crystal  space group  case  functional  remark  result  expt.
Ti4As4TeSe3  C2  -  PET-MAD-S 1.6 (machine-learned potential)  -  polycrystalline shear wave velocity 3.110 km s⁻¹; Debye temperature derived from elastic moduli 385.7 K  -
Ti2ZrSe6  R-3  biaxially strained by +1.5% in the (0001) plane  rVV10  -  minimum optical phonon frequency ω_min at the Γ point (imaginary modes negative) 64.20 1/cm  -
PdNb6W  I4/mmm  -  DFT (r2SCAN)  -  cell volume per atom 17.3 Å³/atom  -
Cd3MgS2Se2  R-3m  -  DFT (r2SCAN)  -  cell volume per atom 21.0 Å³/atom  -
RuLa  P63/mmc  -  rSCAN  -  cell volume per atom 25.4 Å³/atom  -
CoZr5  P4/mmm  -  hybrid DFT (HSE06)  -  cell volume per atom 20.7 Å³/atom  -
TiTaSi  Fmmm  -  SOGGA  -  enthalpy of formation -0.75 eV per atom  -
CoAl2  I4/mmm  -  DFT (LDA)  -  C13 125.7 GPa; C33 222.7 GPa; C44 154.4 GPa; Poisson's ratio (Hill) 0.300  -
Ta2Hf2CN2  Imm2  -  DFT (r2SCAN)  -  minimum optical phonon frequency ω_min at the Γ point (imaginary modes negative) 111.6 1/cm  -
ZnAg2GeS4  Pc  -  DFT (r2SCAN)  -  highest Γ-point phonon frequency of the simulation cell 385.9 1/cm  -
zinc-blende AlAs  F-43m  -  DFT-PBEsol  -  calculated minimum direct band gap 1.896 eV  smallest direct gap = 3.1 eV
MgSe  Cm  -  hybrid DFT (HSE06)  -  calculated band-gap energy 3.61 eV  MgSe (zincblende, F-43m): band gap = 4.0 eV
GaCuAg  P-6m2  -  hybrid DFT (HSE06)  -  Debye temperature derived from elastic moduli 270.5 K  -
MgLaNi2As2  P-3m1  -  TM  -  cell volume per atom 16.9 Å³/atom  -
Nb2Hf  P-62m  -  DFT (r2SCAN)  -  cell volume per atom 19.7 Å³/atom  -
ordered CdS0.5Se0.5  Pmm2  -  rMGGAC  -  calculated minimum direct band gap 1.924 eV  -
MoCu3As2  P-4m2  -  MS-B86bl  -  cell volume per atom 14.5 Å³/atom  -
ZnHgMg2Te4  P3m1  -  PBEsol+D3(BJ)  -  calculated minimum direct band gap 0.781 eV  -
NiMnF6  R-3  -  TASK  -  maximum site-projected spin moment 3.077 μB  -
BaCoPtP2  I-4m2  on the lattice of BaCoNiP2  DFT-PBEsol  -  near-Fermi-level density of states (DOS, window half-width ≈ 0.2 eV) 0.661 states/eV per atom; spin polarization near E_F 14.49 %; maximum site-projected spin moment 0.553 μB  -
Zn2Cu2Ca3P4  P-3m1  uniaxial strain ε = -1.5% along [0001]  DFT (r2SCAN)  -  minimum optical phonon frequency ω_min at the Γ point (imaginary modes negative) 63.28 1/cm  -
alpha-Ga2O3  -  biaxially strained by -2.4% in the (10-10) plane  DFT-PBEsol  -  minimum optical phonon frequency ω_min at the Γ point (imaginary modes negative) 158.1 1/cm; mean electronic dielectric constant ε_∞ 4.366; n_avg (long-wavelength limit, mean over directions) 2.089  Ga2O3 (R-3c): refractive index = 2.01 (film, 269 nm, at 633 nm, spectroscopic ellipsometry); unstrained Ga2O3 (α, corundum, R-3c): electronic permittivity = 3.69
YAl2  P6/mmm  +2% biaxial strain in the (0001) plane, other dimensions held  hybrid DFT (HSE06)  doubtful  elastic strain energy 11.17 meV/atom  -
Pt2Au  P-3m1  -  r2SCAN+SOC  -  cell volume per atom 15.9 Å³/atom  -